First-principles data

Compound  Space group  Case  experiment  Method  Computed bandgap [eV]
ordered Sr0.25Ca0.75HfSb2  R-3m, No. 166  at 4 GPa  -  HSE06  0.0
Cs2InSb  P21/m, No. 11  -1% uniaxial strain along [010]  -  RS-DDH  1.0
hcp Ni  P63/mmc  +3% uniaxial strain along [0001]  unstrained Ni (Fm-3m): band gap = 0 eV (a metal, no gap)  r2SCAN-L  0.0
zirconium monosulfide (ZrS)  P4/nmm, No. 129  -2% uniaxial strain along [100]  unstrained ZrS (NaCl type, Fm-3m): band gap = 0 eV (a metal, no gap)  HSE12s  0.0
In2AlN2As  P3m1, No. 156  -2% biaxial strain in the (0001) plane  -  HSE06  0.0
CoCu3Al3  R3m, No. 160  -  -  HISS  0.0
simple cubic arsenic  -  -  As (amorphous): band gap = 1.18 eV (300 K)  PBEsol+D3(BJ)  0.0
Rb2Si2Se5  C2/c, No. 15  -3.6% biaxial strain in the (001) plane, other dimensions held  -  GW (G₀W₀@PBEsol)  3.8
Ta4RhSi  I422, No. 97  -  -  HSE12s  0.0
Ir2CoNiAl4  P4mm, No. 99  -  -  r²SCAN  0.0
carbon dioxide (CO2)  Pbcn, No. 60  -  -  SCAN+rVV10  7.1
Cd3STe2  Imm2, No. 44  -  -  GW (G₀W₀@r2SCAN)  1.5
CaIn2GeCl6  R3  -  -  r²SCAN  3.7
HfNb3Si2C6  P3m1, No. 156  -  -  PBEsol+SOC  0.0
In6AlSb7  R3m, No. 160  +1.5% uniaxial strain along [1-100]  -  HSE06  0.4
ordered Mg1.5Cd0.5Hf2Pd3  Pm, No. 6  -  -  PBEsol  0.0
BaTaO2  C2/m  -  -  HSE06  0.0
InHBr2  I4/mcm  -  -  WC  1.1
monoclinic yttrium niobate  -  -  band gap = 4.1 eV  DD-RSH-CAM  6.4
C6F4I2  P21/c, No. 14  -1% biaxial strain in the (001) plane  -  HSE06+D3  4.1
Sn2S3Se  Cm  -  -  GW (G₀W₀@PBE)  1.8
Pt2Si3  P-4c2, No. 116  -  -  HSE06  0.0
Ca2HfO4  I4/mmm  -  -  HSE06  5.1
CoPt7  I4/mmm, No. 139  -0.8% biaxial strain in the (001) plane  -  PBEsol+DMFT  0.0
CuPbS3  P21/m, No. 11  on the lattice of CuGeS3  -  vdW-DF-C09  0.0
CdSnZn2Te4  Ama2, No. 40  -  -  HSE06  0.9
Ir7Sn  Fm-3m  +1.6% uniaxial strain along [110]  -  HSE12  0.0
CoGaGe  Pnma, No. 62  -1.5% biaxial strain in the (001) plane  -  LDA  0.0
Mn5Ga  Cmmm, No. 65  -  -  PBEsol  0.0
ordered CoGa0.8Al0.2  P4/mmm, No. 123  -1.5% uniaxial strain along [110]  -  HSE12s+SOC  0.0
C2H7N3O2  P-1, No. 2  at 2 GPa  -  HSEsol  5.0
Sr3Bi2  R-3c  -  -  MS1  0.8